1. Ti2CdC MAX phase: r²SCAN volume 14.9 Å³ per atom
2. GeBrF (Pnma): rev-vdW-DF2 volume 24.7 Å³ per atom
3. Li2CoRhS4 (P2/m): r²SCAN volume 15.0 Å³ per atom
4. low-temperature triclinic iridium ditelluride, no spin: r²SCAN+rVV10 volume 24.4 Å³ per atom; vs measured: IrTe2 (C2): volume 23.77 Å³/atom (100 K, diffraction)
5. Ga2GeS5 (Imm2): r²SCAN volume 22.5 Å³ per atom
6. PdCu2H2 (palladium copper hydride) (P-3m1): r²SCAN volume 9.2 Å³ per atom
7. NaLiTe (P4/nmm): r²SCAN+rVV10 volume 24.6 Å³ per atom; vs measured: NaLiTe (Pnma): volume 25.07 Å³/atom (diffraction)
8. LiSc3O4 (Pm-3m): r²SCAN volume 10.4 Å³ per atom
9. ThBi4Te (thorium bismuth telluride) (P4/nmm): vdW-DF-cx volume 32.5 Å³ per atom
10. HfAs (hafnium arsenide) (Fm-3m): r²SCAN volume 19.7 Å³ per atom
11. Bi7Ni2Fe3O18 (P3): r²SCAN+U volume 12.9 Å³ per atom
12. magnesium sulphate (I4_1/amd): r²SCAN volume 10.2 Å³ per atom; vs measured: MgSO4 (Pnma): volume 11.35 Å³/atom (diffraction)
13. rubidium periodate (I4_1/a): r²SCAN volume 19.0 Å³ per atom; vs measured: volume 19.04 Å³/atom (diffraction)
14. lead tellurite (P2_1/c): r²SCAN+rVV10 volume 17.2 Å³ per atom; vs measured: PbTeO3 (C2/c): volume 17.46 Å³/atom (295 K, diffraction)
15. LiBaP (P63/mmc): r²SCAN+rVV10 volume 25.4 Å³ per atom
16. beta-strontium cyanamide: HSE volume 17.2 Å³ per atom; vs measured: volume 17.12 Å³/atom (293 K, diffraction)
17. lanthanum niobate (I4_1/amd): r²SCAN volume 16.5 Å³ per atom; vs measured: LaNbO4 (C2/c): volume 13.95 Å³/atom (diffraction)
18. MgAl3 intermetallic (Pm-3m): r²SCAN volume 17.2 Å³ per atom
19. LiTi2Al5 intermetallic (P4/mmm): r²SCAN volume 15.4 Å³ per atom
20. NaInSnTe4 (sodium indium tin telluride) (I-4): GGA-PBEsol volume 36.7 Å³ per atom
21. Li8Ca3ZnF16 (lithium calcium zinc fluoride) (P4/nmm): r²SCAN volume 10.3 Å³ per atom
22. NaLi3(SO4)2 (P2_1): r²SCAN volume 12.6 Å³ per atom
23. RaMo3S3 (radium molybdenum sulfide) (P6_3/m): r²SCAN+rVV10 volume 21.1 Å³ per atom
24. Ag2CuAsS4 (Pmn2_1): r²SCAN volume 20.9 Å³ per atom
25. NbRhZn2 intermetallic (Fm-3m): r²SCAN volume 14.4 Å³ per atom
26. RhSi3SbAs2 (Cm): r²SCAN+rVV10 volume 19.5 Å³ per atom
27. KTaMo2O9 (potassium tantalum molybdenum oxide) (Cm): r²SCAN volume 14.6 Å³ per atom
28. Hg9(BO3)2 (R-3): GGA-PBEsol volume 20.8 Å³ per atom
29. lead chlorobromide (P4/nmm): r²SCAN volume 28.2 Å³ per atom
30. Bi2Po2Te (P-3m1): rev-vdW-DF2 volume 37.1 Å³ per atom
31. barium hexaselenohypodiphosphate (P2_1/c): r²SCAN volume 29.6 Å³ per atom; vs measured: volume 28.68 Å³/atom (diffraction)
32. La2AgN2I2 (I4/mmm): r²SCAN+rVV10 volume 24.7 Å³ per atom